Simulation summary

crystal, symmetry, measured, method, calculated band-gap energy [eV]
Bi4Br2Ru, "C2/m, #12", -, DFT-HSE06, 0.99
GeHf, "Cmcm, #63", "GeHf (Pnma): band gap 0 eV (metallic, no gap)", DFT-HSE06, 0.00
WMo3Se4S4, P3m1, -, DFT-HSE06, 0.93
C13H22SSi2, "P-1, #2", -, DFT-HSE06, 2.90
Cl3HPu, "P-1, #2", -, DFT-HSE06, 3.23
Br6PaSn, "C2/m, #12", -, DFT-HSE06, 3.10
CuAlI2Cl2, C2, -, r²SCAN+rVV10, 3.11
Cl6IrSr, "C2/c, #15", -, DFT-HSE06, 0.81
CoPTe, "Pmn21, #31", -, DFT-HSE06, 0.11
C10H13N5O4, "P21, #4", -, DFT-HSE06, 4.73
PdSe4Sn, "P2/m, #10", -, DFT-HSE06, 0.00
GaSi2Sr5, "I4/mcm, #140", -, DFT-r2SCAN, 0.00
AgCl6LiRu, "P-31c, #163", -, DFT-HSE06, 1.35
C18H10Br2N2O4, "P21/c, #14", -, DFT-HSE06, 1.93
AgF5Si, "C2/c, #15", -, DFT-HSE06, 5.12
BaLiPaSe3, "P21/m, #11", -, DFT-HSE06, 0.00
Br6HgThTl2, "R3, #146", -, DFT-HSE06, 4.02
Cl11Hg5K, "C2/m, #12", -, DFT-HSE06, 3.88
francium bromide (FrBr), "Fm-3m, #225", -, r²SCAN+rVV10, 4.33
CsInS2, "C2/c, #15", -, DFT-HSE06, 3.36
Ag8F6S, "R-3, #148", -, DFT-HSE06, 1.09
ordered InSb0.75P0.25, "Pmm2, #25", -, DFT-HSE06, 0.27
KSrYCl6, P-31c, -, DFT-HSE06, 6.67
CuInTiTe3, P21/m, -, DFT-HSE06, 0.00